Computed values

DFT-PBEsol gives PtSn$_{3}$P$_{2}$ (No. 1) ((001) in-plane biaxial strain of -1.6%) an a of 5.309 Å, a b-axis lattice constant of 5.947 Å, a c of 8.997 Å, a crystallographic density D$_{x}$ of 7.639 g/cc, a mean NN distance of 2.480 Å and a smallest first-neighbour distance of tin of 2.516 Å.

MACE-MPA-0 (machine-learned potential) gives MnPd$_{2}$ (No. 62) ((001) in-plane biaxial strain of -1%) an E(ε) − E(0) of 2.284 meV atom⁻¹ and a mean in-plane stress (negative in compression) of -2.418 GPa.

DFT-PBEsol predicts that WN (No. 216) has a V/N of 12.4 Å³ per atom. Experimentally, WN (P-6m2) has a volume of 10.23 Å³/atom (diffraction).

hybrid DFT (HSE06) predicts that ZrO2 (P42/nmc) (at 1.5 GPa) has a calculated direct band gap of 5.817 eV. In experiments on ZrO2 (tetragonal, P42/nmc), the smallest direct gap is 5.87 eV (film, nanostructure, 5 nm layers in Al2O3 nanolaminate, Al2O3 absorption subtracted, optical transmission and reflection).

PET-OMat-S (machine-learned potential) gives InGa$_{4}$AlN$_{6}$ (No. 8) ((010) in-plane biaxial strain of -1%) a V/N of 12.1 Å³ per atom.

rev-vdW-DF2 gives NbMoSe$_{4}$ (No. 8) (uniaxial strain ε = +1.5% along [100]) a V/N of 21.1 Å³ per atom.

DFT-PBE gives SiGeSeS$_{3}$ (No. 1) (remark: doubtful) a harmonic mean of the directional hole effective masses of 1.333 m₀.

PBE+D3(BJ) predicts that WMoO$_{4}$ (No. 187) (remark: doubtful) has a static dielectric constant κ of 10.9.

PBEsol+U gives cubic perovskite KNiF$_{3}$ (+2.4% strain along [110], no Poisson relaxation) a net magnetic moment μ of 0.00 μB per atom.

DFT-PBEsol gives A15 Cr$_{3}$Pt (Pm-3n symmetry before relaxation) a D(E) averaged from about 0.2 eV below to about 0.2 eV above E$_{F}$ of 1.481 states/eV per atom.

rVV10 predicts that NbReSe$_{3}$Te (No. 156) has a D(E) averaged from about 0.2 eV below to about 0.2 eV above E$_{F}$ of 0.885 states/eV per atom.

DFT-PBE predicts that rhombohedral BaTiO$_{3}$ (No. 160) ((0001) in-plane biaxial strain of +1.2%) (remark: without LO-TO splitting) has an ω$_{max}$(Γ) of 531 1/cm. In the lab, unstrained BaTiO3 (R3m) shows a highest zone-centre phonon of 522 cm⁻¹ (single crystal, Raman scattering).